* OsW6NbTa2 (P4/mmm, #123): r2SCAN bulk modulus B0 290 GPa
* Zr6Bi2O15 (P-1, #2): PBEsol bulk modulus B0 117 GPa
* TiIr (P4/mmm): r2SCAN bulk modulus B0 245 GPa
* V3Hf2CsO12 (P213, #198): r2SCAN bulk modulus B0 66 GPa
* Co12[BO(OH)2](OH)23 (P1): r2SCAN+U+rVV10 bulk modulus B0 25 GPa
* Mg3Y4Si2 (Amm2, #38): r2SCAN bulk modulus B0 54 GPa
* delafossite copper aluminum oxide (R-3m, #166): r2SCAN bulk modulus B0 190 GPa [expt.: bulk modulus = 200 GPa (high-pressure X-ray diffraction)]
* Hf2ScCaN4 (Imma, #74): r2SCAN bulk modulus B0 213 GPa